With r2SCAN, we obtain for Li2CuSb (Fm-3m, #225) (remark: doubtful; without LO-TO splitting) a maximum zone-center phonon frequency (no LO-TO splitting) of 345 1/cm.
With PBE, we obtain for ordered In0.5Ga0.5P (Pmn21, #31) (remark: without LO-TO splitting) a maximum zone-center phonon frequency (no LO-TO splitting) of 351 1/cm. In the lab, In0.5Ga0.5P (alloy, F-43m) shows a highest zone-centre phonon of 372 cm⁻¹ (infrared transmission).
Calculations on BaBrI (F-43m) with PBEsol (remark: without LO-TO splitting) yield a maximum zone-center phonon frequency (no LO-TO splitting) of 95 1/cm.
Calculations on defect chalcopyrite In2ZnSe4 (-2% isotropic strain within the (001) plane) with PBEsol (remark: without LO-TO splitting) yield a maximum zone-center phonon frequency (no LO-TO splitting) of 223 1/cm.